According to r²SCAN, ZnSc8Ti9N18 [R-3m] has a volume per atom of 10.5 Å^3/atom.
At the r²SCAN level, CuScGe [#216] shows a volume per atom of 17.2 Å^3/atom.
According to r2SCAN+rVV10, Rb4Cu7Se7 [C2221] has a volume per atom of 30.4 Å^3/atom.
According to r²SCAN, Ga$_{2}$CuAgSe$_{4}$ [#82] has a volume per atom of 23.3 Å^3/atom.
As measured, LiMg4V3O12 (I-42d) has a volume of 11.17 Å³/atom (diffraction). According to HSE, LiMg4V3O12 [I-42d] has a volume per atom of 11.1 Å^3/atom.
According to r²SCAN, Mo$_{7}$Mn$_{2}$Zn$_{3}$Mg$_{3}$ON$_{14}$ [#156] has a volume per atom of 9.8 Å^3/atom.
In experiments on LiP (P21/c), the volume is 15.58 Å³/atom (diffraction). According to r2SCAN+D4, LiP [#154] has a volume per atom of 16.0 Å^3/atom.
According to r²SCAN, V3CrCoB4 [Cm] has a volume per atom of 8.9 Å^3/atom.
At the r²SCAN level, LiPtAsO5 [P-1] shows a volume per atom of 11.1 Å^3/atom.
When TlSb (Pm-3m) is measured, the volume is 28.76 Å³/atom (diffraction). According to r²SCAN, TlSb [#225] has a volume per atom of 30.0 Å^3/atom.
According to GGA-PBEsol, InLaTe [#129] has a volume per atom of 29.6 Å^3/atom.
At the r²SCAN level, Al$_{2}$AgSi$_{2}$As$_{5}$ [#4] shows a volume per atom of 22.4 Å^3/atom.
According to r²SCAN, Ga$_{6}$In$_{6}$Bi$_{4}$O$_{21}$ [#8] has a volume per atom of 13.7 Å^3/atom.
According to r²SCAN, Tl4RuF6 [R-3c] has a volume per atom of 18.8 Å^3/atom.
At the r2SCAN+rVV10 level, Ba4InSb3O12 [P4/mmm] shows a volume per atom of 14.7 Å^3/atom.
At the HSE level, BiPtPdSc$_{2}$Sb [#24] shows a volume per atom of 21.8 Å^3/atom.